Calculated properties

Calculations on zircon-type yttrium chromate(V) with revTPSS yield a formation energy of -2.61 eV per atom.
With HSE06, we obtain for P-phase sodium niobate (space group No. 57) (on the r2SCAN structure) a calculated least direct gap of 3.87 eV. In experiments on it, the smallest direct gap is 4.45 eV (295 K, spectroscopic ellipsometry).
With HSE06, we obtain for ErFeO3 orthoferrite (remark: in its own antiferromagnetic order; 4f moments left out) a net magnetic moment of 0.00 μB per atom.
With HSE06, we obtain for olivine lithium magnesium phosphate a calculated band gap of 7.59 eV.